Computed values

Crystal & Symmetry & System & Theory & Remark & Result & observed \\
\hline
bct Si & I4/mmm & - & PBEsol on HSE06 bands+SOC & - & electron mobility averaged over all directions at 300 K 1376 cm²/Vs; in-plane (basal) electron mobility at 300 K 1629 cm²/Vs; electron mobility μ$_{e}$ in the c direction at 300 K 871.9 cm²/Vs; hole mobility at 300 K averaged over x, y and z 808.4 cm²/Vs; μ$_{h}$ in the basal plane at 300 K 954.2 cm²/Vs; hole mobility μ$_{h}$ along [001] at 300 K 516.8 cm²/Vs & Si (Fd-3m): electron mobility 1300 cm²/(V s) (298 K, approximate), hole mobility 0.0475 m²/(V s) (300 K), hole mobility 500 cm²/(V s) (295 K, drift mobility); Si (cubic, Fd-3m): electron mobility 1500 cm²/(V s) (298 K); Si (diamond cubic, Fd-3m): hole mobility 0.048 m²/(V s), or 480 cm²/(V s) (298 K); Si (diamond, Fd-3m): electron mobility 1350 cm²/(V s) (300 K, pure) \\
CdGa2S3Se & P1 & - & DFT-r2SCAN & - & static dielectric constant 9 & - \\
YAuGa & P63/mmc & - & MACE-MPA-0 (machine-learned potential) & - & lowest zone-center optical phonon frequency (negative if imaginary) -46.30 cm-1 & - \\
TaRuIrRh & Pmmm & using the TaRuIrCo cell parameters & DFT-r2SCAN & - & average nearest-neighbor distance 2.673 Å; average Rh-site bond length (12 nearest neighbors) 2.689 Å & - \\
alpha-Sn & - & P = 0.5 GPa & DFT-HSE06 & - & density of electronic states g(E) within roughly 0.2 eV on either side of the Fermi level 0.009 states/eV per atom & - \\
Ti$_{3}$Rh$_{2}$Pt & P4/mmm & - & SOGGA11 & - & mean atomic volume 15 A^3/atom & - \\
Mn$_{2}$AuC & C2/m & - & r2SCAN+rVV10 & - & density of electronic states g(E) within roughly 0.4 eV on either side of the Fermi level 0.381 states/eV per atom; spin polarization near E$_{F}$ -45.73 %; maximum local spin moment 2.832 μB & - \\
WPt$_{3}$ & Pm$\bar{3}$m & - & MACE-MPA-0 (machine-learned potential) & - & mean atomic volume 16 A^3/atom & - \\
ordered LuAl$_{0.5}$Ga$_{0.5}$WO$_{6}$ & P$\bar{3}$ & - & PET-OMAD-S (machine-learned potential) & - & G$_{VRH}$ 61.48 GPa; E$_{VRH}$ 149.7 GPa; elastic stiffness constant C$_{11}$ 187.7 GPa; elastic stiffness constant C$_{12}$ 58.23 GPa; elastic stiffness constant C$_{13}$ 37.87 GPa; elastic stiffness constant C$_{33}$ 158.3 GPa & - \\
ZrNbSb & I4/mmm & - & PET-MAD-S 1.6 (machine-learned potential) & - & mean atomic volume 21 A^3/atom & - \\
NaK$_{4}$NBr$_{2}$ & R$\bar{3}$m & - & vdW-DF-C09 & - & density of electronic states g(E) within roughly 0.2 eV on either side of the Fermi level 0.498 states/eV per atom & - \\
SrLaAuGa & F-43m & - & DFT-r2SCAN & - & mass density 7.451 g/cm3; average nearest-neighbor distance 3.293 Å; unit-cell parameter a 7.604 Å; average Sr-site bond length (8 nearest neighbors) 3.293 Å & - \\
ordered In$_{0.5}$Al$_{0.5}$P$_{0.25}$As$_{0.75}$ & P$\bar{4}$m2 & (110) biaxial strain, ε$_{∥}$ = +2%, ε$_{⊥}$ = 0 & HSE12 & without LO-TO splitting & highest phonon wavenumber at q = 0 (without LO–TO splitting) 370 cm-1 & - \\
SrMgScPt2 & I-4m2 & on the lattice of SrMgTiPt2 & DFT-PBEsol & - & lowest zone-center optical phonon frequency (negative if imaginary) 91.82 cm-1 & - \\
Re$_{3}$Ga & Fm$\bar{3}$m & - & DFT-HSE06 & - & density of electronic states g(E) within roughly 0.2 eV on either side of the Fermi level 0.704 states/eV per atom; G$_{VRH}$ 91.03 GPa; E$_{VRH}$ 250.1 GPa; elastic stiffness constant C$_{11}$ 401.6 GPa; elastic stiffness constant C$_{12}$ 294.6 GPa; elastic stiffness constant C$_{44}$ 129.9 GPa & - \\
BeSnPAs & I212121 & - & DFT-PBEsol & doubtful & static dielectric constant 14 & - \\
CsRbHfBr$_{6}$ & I$\bar{4}$ & - & TM & doubtful & mean atomic volume 33 A^3/atom & - \\
ordered Zr$_{0.5}$Hf$_{0.5}$V$_{2}$ & F$\bar{4}$3m & - & DFT-HSE06 & - & E$_{form}$ 0.1 eV per atom & - \\
NaAlP$_{2}$Se$_{3}$S$_{3}$ & P1 & - & rVV10 & - & mean atomic volume 23 A^3/atom & - \\
ZrSHCl & R3m & [1$\bar{1}$00] axis strained by +2.4%, remaining dimensions unchanged & DD-r2SCANH & - & calculated minimum vertical band gap 3.367 eV & - \\
Cs2Ni4Se3S & Amm2 & - & DFT-PBEsol & - & E$_{form}$ -0.6 eV per atom & - \\
ordered Pb$_{2}$ZnSe$_{1.5}$Te$_{1.5}$ & Cm & - & DFT-HSE06 & - & calculated minimum vertical band gap 0.895 eV & - \\
SnGe & P-6m2 & - & DFT-r2SCAN & - & lowest zone-center optical phonon frequency (negative if imaginary) 37.16 cm-1 & - \\
Ti$_{2}$ZnGa & I4/mmm & - & HSE12 & - & lowest zone-center optical phonon frequency (negative if imaginary) 180.7 cm-1 & - \\
Cd$_{2}$ZnSeTe$_{2}$ & Imm2 & - & Stillinger-Weber (force field) & without LO-TO splitting & highest phonon wavenumber at q = 0 (without LO–TO splitting) 290 cm-1 & - \\
Ba3La & Cmmm & - & DFT-PBEsol & - & Debye temperature (elastic) 115.7 K & - \\
HfVC & Fmmm & - & DFT-HSE06 & - & mean atomic volume 12 A^3/atom & - \\
Na$_{3}$TaSe$_{2}$Po$_{2}$ & Fmm2 & - & PBEsol+SOC & - & calculated VBM–CBM gap 0.5 eV & - \\
ordered In$_{0.75}$Ga$_{0.25}$ & Pm$\bar{3}$m & - & WC & - & density of electronic states g(E) within roughly 0.2 eV on either side of the Fermi level 0.463 states/eV per atom & - \\
Ti$_{2}$Mo$_{2}$CN$_{3}$ & Imm2 & - & DFT-PBEsol & - & density of electronic states g(E) within roughly 0.2 eV on either side of the Fermi level 0.583 states/eV per atom & - \\
HfZrPb & P4/nmm & using the HfZrSn cell parameters & HSEsol & - & calculated VBM–CBM gap 0.0 eV & - \\
BiSbNb$_{2}$O$_{8}$ & P$\bar{1}$ & - & DFT-HSE06 & - & calculated VBM–CBM gap 3.6 eV & - \\